Calculated properties

According to BLYP, HfZrVS6 [No. 156] has a net magnetic moment μ of 0.2 μ_B/atom.
According to r2SCAN meta-GGA, Ag2CdFeF7 [No. 74] has a net magnetic moment μ of 0.0 μ_B/atom.
According to DFT-LDA, Pb2Mn2Te5 [No. 164] has a net magnetic moment μ of 0.9 μ_B/atom.
At the PBE+U level, CsK2Cr2F9 [No. 190] shows a net magnetic moment μ of 0.0 μ_B/atom.
According to DFT-LDA, CdCl2-type nickel dichloride (ε_biax = -1% in the (0001) plane) has a net magnetic moment μ of 0.7 μ_B/atom.
At the GGA-PBEsol level, Cs4Cr2S5 [No. 8] shows a net magnetic moment μ of 0.5 μ_B/atom.
According to LAK, Heusler TiCo2Sn [No. 225] (1.5 GPa) has a net magnetic moment μ of 0.5 μ_B/atom. In experiments on TiCo2Sn (Fm-3m) at ambient pressure, the saturation moment per atom is 0.49 μB.
According to r2SCAN meta-GGA, Fe6PdNi [No. 123] ((001) in-plane biaxial strain of -4.5%, no out-of-plane cell relaxation) has a net magnetic moment μ of 2.2 μ_B/atom.
At the r2SCAN meta-GGA level, TiVO4 [No. 119] ((001) in-plane biaxial strain of +3.6%, no out-of-plane cell relaxation) shows a net magnetic moment μ of 0.2 μ_B/atom.
At the DFT-LDA level, a sheet of ZrTiBi2Br2 (remark: doubtful) shows a net magnetic moment μ of 0.0 μ_B/atom.
According to r2SCAN meta-GGA, sodium chromium oxide [No. 12] (+2.25% shear deformation between [010] and [001]) has a net magnetic moment μ of 0.0 μ_B/atom.
At the GGA-PBEsol level, M′-type neodymium orthotantalate (ε_biax = +2% in the (010) plane) shows a net magnetic moment μ of 0.5 μ_B/atom.
At the LDA+U level, alpha-ferrous sulphate ([100] axis strained uniaxially by -1.2%) shows a net magnetic moment μ of 0.7 μ_B/atom.
According to r2SCAN meta-GGA, L10 MnNi [P4/mmm] (at 3 GPa) has a net magnetic moment μ of 0.0 μ_B/atom.
At the RPBE level, B2 CoFe [Pm-3m] shows a net magnetic moment μ of 2.3 μ_B/atom. When it is measured, the saturation moment per atom is 2.42 μB (ordered alloy).
According to WC, AlVTe4 [No. 187] has a net magnetic moment μ of 0.1 μ_B/atom.